compound; symmetry; system; experiment; method; remark; result
TaYB4; P6/mmm; -; -; GGA-PBEsol; -; "ρλ perpendicular to the c-axis 15.77 10⁻¹⁶ Ω m²; product of resistivity and electron mean free path along the c direction 29.08 10⁻¹⁶ Ω m²; ν (Hill average) 0.136; polycrystalline P-wave velocity 7.961 km s⁻¹; vt (polycrystal) 5.168 km s⁻¹; θD^el 779.5 K"
AlK2H5; P4/mmm; -; -; LDA; -; ΔHf -0.36 eV per atom
BN (boron nitride); F-43m; under biaxial strain of +1% in the (111) plane; unstrained BN (zinc blende (cubic), F-43m): highest zone-centre phonon = 1056 cm⁻¹ (Raman scattering); GGA-PBEsol; without LO-TO splitting; highest optical phonon frequency at Γ 1045 cm^-1
Zn3CdSeTe3; Amm2; -; -; PBEsol+D3(BJ); -; bulk modulus 56 GPa
Sr2GeO4; P21/m; -; -; HSE06+BSE; -; refractive index at λ = 589 nm from the Bethe–Salpeter equation 1.879
AlGaInP2As; Cm; -; -; r2SCAN+D4; doubtful: it includes the strain energy of another functional's geometry; excess enthalpy over a mechanical mixture of Cm Ga2AlP2As and Cm In2AlP2As 10.15 meV per atom
RuSe2 (ruthenium diselenide); C2/m; sheared by +3.6% between the [001] and [010] axes; -; r2SCAN+D3(BJ); -; "average nearest-neighbour interatomic distance 2.399 angstrom; shortest Se–neighbor distance in the first coordination shell 2.359 angstrom; largest Se–ligand distance in the first coordination shell 2.567 angstrom"
Ni5SiAs; P4/mmm; -; -; r²SCAN; -; ΔHf -0.34 eV per atom
GaAl2BSb4; R3m; -; -; PET-OMat-S (machine-learned potential); -; atomic volume 27.2 Å3/atom
Bi2Pb3Se6; R-3m; -; -; LDA; doubtful: the gap is so narrow that the bands may be crossed or inverted; calculated direct gap Eg,dir 0.128 eV
ScSbSe3; P21/m; -; -; N12; -; electron band mass 0.61 m_0
GaInAlBSb3As; Pm; -; -; LAK; doubtful: it includes the strain energy of another functional's geometry; excess enthalpy over a mechanical mixture of Pm AlInGaBAs4 and Pm AlInGaBSb4 62.5 meV per atom